AgGaSe₂O₈ (C2/m)
functional: HSE06 hybrid DFT
volume: 14.2 Å³ per atom

VOF (P41212)
functional: MACE-MPA-0 (machine-learned potential)
volume: 11.5 Å³ per atom

LaAuAs (P6₃/mmc)
functional: DFT (PBEsol)
volume: 23.1 Å³ per atom

TiMo₂Si₆ (C222)
functional: r2SCAN meta-GGA
volume: 13.5 Å³ per atom

ordered Sc₂Te₀.₂₅Se₀.₇₅ (Amm2)
functional: r2SCAN meta-GGA
volume: 20.3 Å³ per atom

Mg₂CdY₃Cu₃ (Amm2)
functional: DFT (PBEsol)
volume: 20.4 Å³ per atom

BaPdZn₂ (Cmcm)
functional: r2SCAN meta-GGA
volume: 23.4 Å³ per atom

RhIr₂Te₆ (C2/m)
functional: r2SCAN meta-GGA
volume: 24.2 Å³ per atom

Zr₂Ti₃Ni₂ (C2/m)
functional: r2SCAN meta-GGA
volume: 17.0 Å³ per atom

SrCa2Zn2Ga7 (R-3m)
functional: r2SCAN meta-GGA
volume: 19.8 Å³ per atom

HfZrTi6Pd8In4Sb4 (C2)
functional: HSE06 hybrid DFT
volume: 19.9 Å³ per atom

zincblende MgS
functional: PBEsol+D3(BJ)
volume: 22.5 Å³ per atom
lab value: MgS (Fm-3m): volume = 17.61 Å³/atom (diffraction)

BaFe2H6 (P6/mmm)
functional: r2SCAN meta-GGA
volume: 10.3 Å³ per atom

Au₂InSb (Pm)
functional: PET-OMat-S (machine-learned potential)
remark: doubtful: it relaxed to a cell whose proportions differ from the given one's by over 8%
volume: 22.8 Å³ per atom

RhTeBr (C2/m)
functional: HSE06+D3
volume: 25.1 Å³ per atom

orthorhombic CaGeO₃ perovskite
functional: MACE-MPA-0 (machine-learned potential)
volume: 10.8 Å³ per atom
lab value: volume = 10.32 Å³/atom (diffraction)